Experiment gives As3Ga4P (alloy, F-43m) a band gap of 1.72 eV (film, photoluminescence).
Task: estimate the HSE06+D3(BJ) result for As3Ga4P [Cm].
Answer: calculated VBM–CBM gap 1.35 eV